First-principles data

1. tetragonal In2TeS4 in P42/mcm, #132: r²SCAN r2SCAN high-frequency relative permittivity 7.08
2. tetragonal ZrGeO4 in I41/a, #88: r²SCAN r2SCAN high-frequency relative permittivity 4.54
3. rhombohedral Cs3AgTe2 in R-3c, #167: r²SCAN r2SCAN high-frequency relative permittivity 3.63
4. rhombohedral AgSbP2Te6 in R-3, #148: r²SCAN r2SCAN high-frequency relative permittivity 16.71
5. orthorhombic Cd2OS in Pna21, #33: r²SCAN r2SCAN high-frequency relative permittivity 5.73
6. Mg3Nb2O8 in C2/c: r²SCAN r2SCAN high-frequency relative permittivity 3.90
7. monoclinic Ag2Ga2Al7BS16 in C2, #5: r²SCAN r2SCAN high-frequency relative permittivity 5.03
8. tetragonal AgCd2GaS4 in I-42m, #121: r²SCAN r2SCAN high-frequency relative permittivity 5.81
9. orthorhombic BaSnS3 in Pnma, #62: r²SCAN r2SCAN high-frequency relative permittivity 6.81
10. CdZn2Te3 in Imm2: r²SCAN r2SCAN high-frequency relative permittivity 7.76
11. orthorhombic Mg3V2O8 in Cmce, #64: r²SCAN r2SCAN high-frequency relative permittivity 3.56
12. trigonal Mg3BiSb in P3m1, #156: r²SCAN r2SCAN high-frequency relative permittivity 12.81
13. LiNdS2 in I41/amd: r²SCAN r2SCAN high-frequency relative permittivity 5.66
14. orthorhombic YAlO3 in Pnma, #62: r²SCAN r2SCAN high-frequency relative permittivity 3.85; vs observed: electronic permittivity = 3.625 (orthorhombic distorted perovskite (Pbnm), single crystal, along b, 300 K, spectroscopic ellipsometry)
15. NaInSi2O6 in C2/c: r²SCAN r2SCAN high-frequency relative permittivity 2.87
16. monoclinic BeSiAsP in Cc, #9: r²SCAN r2SCAN high-frequency relative permittivity 9.19
17. Mg2Pb2As3P in C2: r²SCAN r2SCAN high-frequency relative permittivity 13.53
18. triclinic KSnO2 in P-1, #2: r²SCAN r2SCAN high-frequency relative permittivity 3.55
19. cubic LiIn5S8 in F-43m, #216: r²SCAN r2SCAN high-frequency relative permittivity 6.25
20. orthorhombic Sn3GeO8 in Immm, #71: r²SCAN r2SCAN high-frequency relative permittivity 4.15
21. tetradymite Bi2Te2S: r²SCAN r2SCAN high-frequency relative permittivity 17.73
22. cubic MgZn3O4 in Pm-3m, #221: r²SCAN r2SCAN high-frequency relative permittivity 4.32
23. tetragonal BiGa2S4 in P4/nnc, #126: r²SCAN r2SCAN high-frequency relative permittivity 6.33
24. orthorhombic Ti3Sn7O20 in Cmmm, #65: r²SCAN r2SCAN high-frequency relative permittivity 4.76
25. monoclinic CsSb2O4(PO4) in C2/m, #12: r²SCAN r2SCAN high-frequency relative permittivity 2.87
26. monoclinic PrCuS2 in P21/c, #14: r²SCAN r2SCAN high-frequency relative permittivity 8.58
27. hexagonal BaGeTeO6 in P-6c2, #188: r²SCAN r2SCAN high-frequency relative permittivity 3.26
28. triclinic Ti2ON2 in P1, #1: r²SCAN r2SCAN high-frequency relative permittivity 9.98
29. tetragonal CuInSnS4 in I-4, #82: r²SCAN r2SCAN high-frequency relative permittivity 7.10
30. orthorhombic BaCaGa4O8 in Imm2, #44: r²SCAN r2SCAN high-frequency relative permittivity 3.33
31. monoclinic Ag2ZnSiS4 in Pc, #7: r²SCAN r2SCAN high-frequency relative permittivity 5.81
32. monoclinic Cd3O2S in Cc, #9: r²SCAN r2SCAN high-frequency relative permittivity 6.53